DFT results

At the WC level, CrFeZn2 (space group P4/mmm) (remark: not the ground state) shows a DOS within ~0.2 eV of E_F of 0.764 states/eV per atom, a Fermi-surface average of v_F of 2.381 10⁵ m/s, a spin polarization near the Fermi level of -28.27 % and a highest spin magnetic moment among all atomic sites of 2.778 μ_B.
At the MS2 level, B2 ScAl (space group Pm-3m) shows a second-order elastic constant C44 of 104.3 GPa, a Drude ħω_p (rms average over x, y and z) of 3.581 eV, an orientation-averaged ρλ product of 20.57 10⁻¹⁶ Ω m² and an isotropic Poisson ratio (VRH) of 0.254.
At the vdW-DF-C09 level, K2NiF4-type Ba2PbO4 shows a V/N of 17.9 Å³/atom. When it is measured, the volume is 17.44 Å³/atom (diffraction).
At the GGA-PBEsol level, Na6S5O (space group P31m) shows a lattice constant a of 7.431 Å, a c of 5.207 Å, a density of 2.095 g/cm3, a mean nearest-neighbour distance of 2.267 Å, a minimum first-shell coordination distance d_min of Na of 2.327 Å and a largest Na–ligand distance in the first coordination shell of 3.168 Å.
At the GGA-PBEsol level, the lanthanum lutetium aluminum oxide LaLuAl2O6 (space group #155) (+2% uniaxial strain parallel to [0001]) shows a conduction-band effective mass of 1.55 m_0.
At the GGA-PBE level, GaAl4Sb5 (space group Cm) (-2.4% biaxial strain in the (100) plane) shows a lattice constant a of 14.63 Å, a b-axis length of 4.305 Å, a c of 10.53 Å, a density of 4.466 g/cm3, a mean nearest-neighbour distance of 2.655 Å and a minimum first-shell coordination distance d_min of Sb of 2.650 Å.
At the GGA-PBEsol level, B-Ta2O5 (space group #15) ((001) plane strained biaxially by +1.2%) shows a V/N of 12.2 Å³/atom. In the lab, unstrained Ta2O5 (Pmmm) shows a volume of 12.73 Å³/atom (diffraction).
At the PET-OMat-S (machine-learned potential) level, the potassium zinc selenide K6ZnSe4 (space group #186) (ε_biax = +1.5% in the (0001) plane, all other strains zero) shows an elastic strain energy of 2.111 meV per atom and a mean in-plane normal stress in the tension-positive convention of 0.646 GPa.
According to GGA-PBEsol, SrCaNCl (space group #160) (remark: doubtful) has a harmonic mean of the directional hole effective masses of 2.366 m_0.
At the LDA level, Ge2Bi2Te5 (space group #160) (-0.5% uniaxial strain parallel to [1-100]) shows a V/N of 30.2 Å³/atom.
According to r²SCAN, ordered Ge1.5Si1.5N4 (space group #9) (under 10 GPa) has a conduction-band effective mass of 0.41 m_0.
At the GGA-PBEsol level, AlBN2 (space group #8) shows a V/N of 8.6 Å³/atom.